Zr2Sb (I4/mmm), (100) surface, 10.2 Å film; r2SCAN; electronic DOS in a window of about ±0.2 eV centered on the Fermi energy 0.953 states/eV per atom
ZrAu2Al (Fm-3m), (110) face, t_film = 9.3 Å; optPBE-vdW; theoretical band gap 0.0 eV
dialuminum trisulfide (C2/m); MACE-MPA-0+D3(BJ) (machine-learned potential); E_f -1.2 eV atom⁻¹; vs measured: Al2S3 (P61): formation enthalpy -172.9 kcal/mol (298 K, combustion microbomb calorimetry)
KScSe2 (R-3m), neutral interstitial hydrogen atom, supercell size: 28 atoms, reference: pure elements; vdW-DF-cx (remark: doubtful: it includes the strain energy of another functional's geometry); E_form 1.7 eV
SrYAgSSe2 (Cmcm); PET-OMat-S (machine-learned potential); E_f -1.6 eV atom⁻¹
PtV2Se6 (C2/m); PET-OMat-S (machine-learned potential) (remark: doubtful: it includes the strain energy of another functional's geometry); E_f -0.6 eV atom⁻¹
SrCd2PbTe4 (P2/m); r2SCAN (remark: doubtful: the gap is so narrow that the bands may be inverted); electron effective mass m* 0.17 m_e
hexagonal gallium mononitride, hafnium dopant on a gallium site, site fraction 1/18; PBEsol (remark: doubtful); imaginary part of the refractive index at 193 nm 1.639
Ag5Al7 (Cmmm); HSE06; electronic DOS in a window of about ±0.4 eV centered on the Fermi energy 0.274 states/eV per atom
Cd3S2Se (P63mc), (10-10) face, t_film = 10.9 Å; LDA (remark: doubtful: it includes the strain energy of another functional's geometry); surface energy 0.4 J/m²
Ca2Pd2Bi (C2/c); vdW-DF (remark: doubtful: it includes the strain energy of another functional's geometry); E_f -0.8 eV atom⁻¹
CdIn4Sb4S (R3m), (11-20) face, t_film = 9.1 Å; SG4 (remark: doubtful: it includes the strain energy of another functional's geometry); surface energy 0.3 J/m²
NiC4N2H8O4 (C2/m), nanosheet, 1 monolayer; r2SCAN+rVV10; EA 2.7 eV
Na2CdSTe (P3m1), (11-20) face, t_film = 4.6 Å; r2SCAN; surface energy 0.3 J/m²
GeP (R-3m), sheet, 1 layer; optB86b-vdW; theoretical minimum direct energy gap 2.125 eV; vs measured: bulk GeP (C2/m): band gap 0.9 eV
TiV3In2C2 (P3m1), manganese dopant on a titanium site, site fraction 1/4; mBEEF (remark: doubtful: it includes the strain energy of another functional's geometry); energy of substitution 1.6 eV